Computed values

According to DFT-PBEsol, Ti$_{2}$TaVS$_{8}$ (Cmm2, no. 35) has a lattice constant a of 8.210 Å, a lattice constant b of 8.270 Å, a lattice constant c of 6.600 Å, a density of 4.329 g/cm³, a mean distance to the nearest neighbour of 2.331 Å and a shortest distance from V to its first shell of neighbours of 2.284 Å.

According to DFT-r2SCAN, Cu$_{4}$ICl$_{3}$ (P$\bar{4}$3m, no. 215) ((111) biaxial strain, ε = -2%) has a lattice constant a of 5.498 Å, a density of 4.877 g/cm³, a mean distance to the nearest neighbour of 2.342 Å, a shortest distance from I to its first shell of neighbours of 2.541 Å, a longest distance from I to its first shell of neighbours of 2.567 Å and a strain normal to the (111) plane of 2.189 %.

According to rev-vdW-DF2, Ti$_{2}$Mo$_{2}$SeTe$_{7}$ (P3m1, no. 156) ((0001) biaxial strain, ε = -0.8%) has a lattice constant a of 3.579 Å, a lattice constant c of 27.60 Å, a density of 6.834 g/cm³, a mean distance to the nearest neighbour of 2.720 Å, a shortest distance from Mo to its first shell of neighbours of 2.741 Å and a longest distance from Mo to its first shell of neighbours of 2.745 Å.

Measurements on unstrained Mo3P (tetragonal, I-42m) find a density of 9.14 g/cm³. Measurements on unstrained Mo3P (α-V3S type, I-42m) find a = 9.794, c = 4.827 Å. According to DFT-PBEsol, Mo$_{3}$P (I$\bar{4}$2m, no. 121) (-2.25% uniaxial strain parallel to [001]) has a lattice constant a of 9.808 Å, a lattice constant c of 4.692 Å, a density of 9.383 g/cm³, a mean distance to the nearest neighbour of 2.444 Å, a shortest distance from P to its first shell of neighbours of 2.430 Å and a longest distance from P to its first shell of neighbours of 2.489 Å.

At the PBE+U level, SrV$_{2}$Si$_{2}$O$_{8}$ (P$\bar{3}$, no. 147) shows a lattice constant a of 5.382 Å and a lattice constant c of 7.953 Å.

According to DFT-PBE, NaSb$_{3}$O$_{9}$ (P6/mmm, no. 191) has a lattice constant a of 7.505 Å, a lattice constant c of 3.968 Å, a density of 4.566 g/cm³, a mean distance to the nearest neighbour of 2.033 Å, a shortest distance from Na to its first shell of neighbours of 2.590 Å and a longest distance from Na to its first shell of neighbours of 2.590 Å.

According to DFT-PBE, NiMoP2 (P63/mmc) (+2.4% uniaxial strain along [0001]) has a lattice constant a of 3.324 Å, a lattice constant c of 11.44 Å, a density of 6.572 g/cm³, a mean distance to the nearest neighbour of 2.356 Å, a shortest distance from P to its first shell of neighbours of 2.317 Å and a longest distance from P to its first shell of neighbours of 2.474 Å.

According to DFT-PBE, SnSiGe (Cm, no. 8) has a lattice constant a of 13.89 Å, a lattice constant b of 4.206 Å, a lattice constant c of 5.972 Å, a density of 4.615 g/cm³, a mean distance to the nearest neighbour of 2.497 Å and a β of the conventional cell of 115.1 °.

According to DFT-PBEsol, KScZr$_{2}$O$_{6}$ (Pmm2, no. 25) (at a pressure of 12 GPa) has a lattice constant a of 3.364 Å, a lattice constant b of 7.778 Å, a lattice constant c of 4.889 Å, a density of 4.705 g/cm³, a mean distance to the nearest neighbour of 2.038 Å and a shortest distance from Zr to its first shell of neighbours of 1.932 Å.

At the DFT-PBE level, TaNbC (P3m1, no. 156) (+3% uniaxial strain parallel to [0001]) shows a lattice constant a of 3.110 Å, a lattice constant c of 25.64 Å, a density of 11.05 g/cm³, a mean distance to the nearest neighbour of 2.203 Å, a shortest distance from Ta to its first shell of neighbours of 2.198 Å and a longest distance from Ta to its first shell of neighbours of 2.205 Å.

In experiments on unstrained NiF2 (P42/mnm), a = 4.65, c = 3.084 Å (diffraction) and the density is 4.7 g/cm³ (298 K). According to DFT-r2SCAN, rutile-type NiF$_{2}$ ((001) biaxial strain, ε = +0.8%) has a lattice constant a of 4.682 Å, a lattice constant c of 3.041 Å, a density of 4.818 g/cm³, a mean distance to the nearest neighbour of 2.001 Å, a shortest distance from Ni to its first shell of neighbours of 2.001 Å and a longest distance from Ni to its first shell of neighbours of 2.006 Å.

According to DFT-PBEsol, LiVF$_{3}$ (R$\bar{3}$, no. 148) ((0001) biaxial strain, ε = -3%) has a lattice constant a of 4.677 Å, a lattice constant c of 15.43 Å, a density of 3.916 g/cm³, a mean distance to the nearest neighbour of 1.917 Å, a shortest distance from Li to its first shell of neighbours of 1.885 Å and a longest distance from Li to its first shell of neighbours of 2.086 Å.

According to DFT-r2SCAN, CsBiRe$_{2}$O$_{8}$ (P$\bar{3}$m1, no. 164) has a lattice constant a of 5.915 Å, a lattice constant c of 8.680 Å, a density of 5.318 g/cm³, a mean distance to the nearest neighbour of 1.941 Å, a shortest distance from O to its first shell of neighbours of 1.743 Å and a longest distance from O to its first shell of neighbours of 1.786 Å.

At the DFT-PBE level, Dy$_{2}$Fe$_{17}$C$_{3}$ (R$\bar{3}$m, no. 166) shows a lattice constant a of 8.606 Å and a lattice constant c of 12.49 Å.

According to DFT-PBEsol, Si$_{5}$Ge$_{2}$Sn$_{3}$ (R3m, no. 160) has a lattice constant a of 4.080 Å, a lattice constant c of 50.74 Å, a density of 4.371 g/cm³, a mean distance to the nearest neighbour of 2.460 Å, a shortest distance from Ge to its first shell of neighbours of 2.459 Å and a longest distance from Ge to its first shell of neighbours of 2.648 Å.

According to DFT-PBEsol, Co$_{3}$NiSi$_{8}$ (Cmmm, no. 65) (-2% uniaxial strain parallel to [010]) has a lattice constant a of 7.575 Å, a lattice constant b of 10.44 Å, a lattice constant c of 3.792 Å, a density of 5.096 g/cm³, a mean distance to the nearest neighbour of 2.290 Å and a shortest distance from Co to its first shell of neighbours of 2.284 Å.